compound, symmetry, case, functional, remark, result, experiment
O8P2SrV, C2/m, -, HSE12s, doubtful, hole mass (harmonic mean over directions) 2.550 m_e, -
In3Ga2Al2N7, I-4m2, -, hybrid DFT (HSE06), without LO-TO splitting, highest zone-center phonon 758 cm⁻¹, -
Mg2Cd, C2/c, on the lattice of Mg2Rh, DFT (r2SCAN), -, mean distance to the nearest neighbour 2.759 Å; mean distance from the Cd site to its 10 nearest neighbours 2.800 Å, -
sphalerite-type CdTe, -, shear strain of +3% between the [001] and [110] directions, DFT (PBEsol), without LO-TO splitting, highest zone-center phonon 142 cm⁻¹, unstrained CdTe (F-43m): highest zone-centre phonon 141 cm⁻¹ (Raman scattering)